Computed values

| Compound | Space group | System | Method | Remark | Result | experimental value |
|---|---|---|---|---|---|---|
| SnGeO4 | Cmmm | - | HSE06@PBE | - | calculated energy band gap 2.76 eV | - |
| L12 ScAl3 | Pm-3m | - | DFT-PBE | - | density of states N(E) averaged over approximately E_F ± 0.2 eV 0.327 states/eV per atom; orientationally averaged unscreened plasma frequency 5.696 eV; direction-averaged resistivity scaling figure of merit (ρ_0λ) 13.33 10⁻¹⁶ Ω m² | - |
| Cu2O | Pn-3m | +2.4% biaxial strain in the (110) plane | rigid-ion Morse (force field) | - | wavenumber of the lowest-lying optical phonon at the Brillouin zone centre (negative if imaginary) -26.49 cm-1 | - |
| Pb3CdSeTe3 | Amm2 | +3.6% shear, axes [010] and [100] | DFT-PBEsol | - | electron effective mass 0.21 m₀ | - |
| Ti2SiGeN4O2 | P1 | under biaxial strain of +1% in the (001) plane | GW (G₀W₀@PBE) | - | calculated energy band gap 4.26 eV | - |
| LiLaSn2O6 | I-42m | - | SevenNet-0 (machine-learned potential) | - | ΔH_f -2.09 eV/atom | - |
| GeGaSbTe4 | - | ultrathin sheet | DFT-PBE | - | average nearest-neighbour interatomic distance 2.913 Å; vertical distance between the top and bottom atoms 10.48 Å; length of lattice vector a 4.196 Å; ⟨d⟩ from the Ga site to its 6 NNs 2.930 Å | - |
| TiVW | Imma | - | DFT-PBEsol | - | calculated energy band gap 0.00 eV | - |
| Sc2InGaO6 | R3 | under biaxial strain of -0.75% in the (0001) plane | DFT-PBE | doubtful | directionally averaged hole effective mass (harmonic mean) 1.924 m₀ | - |
| zinc-blende indium(III) nitride | - | - | HSE03 | - | calculated energy band gap 0.22 eV | band gap = 0.61 eV (zincblende, direct) |
| zinc telluride | P6_3mc | - | DFT-r2SCAN | - | wavenumber of the lowest-lying optical phonon at the Brillouin zone centre (negative if imaginary) 35.51 cm-1 | - |
| In7P5As2 | R3m | under biaxial strain of +1% in the (0001) plane | DFT-PBE | - | average volume per atom 27.7 Å^3/atom | - |
| Sc2SeTe2 | - | ultrathin sheet, +2.4% in-plane uniaxial strain perpendicular to the shortest lattice vector, other dimensions fixed | DFT-PBEsol | doubtful | electron effective mass 0.52 m₀ | - |
| PtRuNi2Si4 | Pm | - | DFT-r2SCAN | - | average volume per atom 13.2 Å^3/atom | - |
| GeSi3O8 | C2/m | under biaxial strain of +1.5% in the (100) plane | DFT-PBE | - | average volume per atom 8.6 Å^3/atom | - |
| Sn2OH2 | C2/m | - | HSE06@PBE | - | calculated energy band gap 0.78 eV | - |
| MgZn2O3 | Cc | - | DFT-PBE | - | mass per unit volume 4.566 g/cm^3; average nearest-neighbour interatomic distance 1.990 Å; length of lattice vector a 5.655 Å; lattice constant b 9.785 Å; unit-cell edge length c 5.668 Å; lattice angle β of the conventional cell 109.6 deg | - |
| h-boron nitride | - | +1.5% [1-100] uniaxial strain | rev-vdW-DF2 | - | average volume per atom 9.1 Å^3/atom | unstrained BN (P63/mmc): volume = 9.04 Å³/atom (diffraction) |
| TaNb2N3 | P2/m | - | DFT-PBEsol | - | calculated energy band gap 0.00 eV | - |
| HCrO2 | Pnma | - | MACE-MPA-0 (machine-learned potential) | - | average volume per atom 8.4 Å^3/atom | HCrO2 (Pmn21): volume = 7.82 Å³/atom (diffraction) |
| BaSrZr2O6 | Pmm2 | +1.5% [001] uniaxial strain | rigid-ion Morse (force field) | doubtful | average volume per atom 14.7 Å^3/atom | - |
| K2ClBr | R-3m | - | DFT (LDA) | without LO-TO splitting | highest-frequency Γ mode without LO–TO splitting 161 cm-1 | - |
| fluorite-type cobalt disilicide | Fm-3m | under biaxial strain of +0.75% in the (001) plane | GFN1-xTB (tight binding) | - | wavenumber of the lowest-lying optical phonon at the Brillouin zone centre (negative if imaginary) 296.1 cm-1 | - |
| NaCu4Sb2 | R-3m | - | DFT-r2SCAN | - | ΔH_f -0.12 eV/atom | - |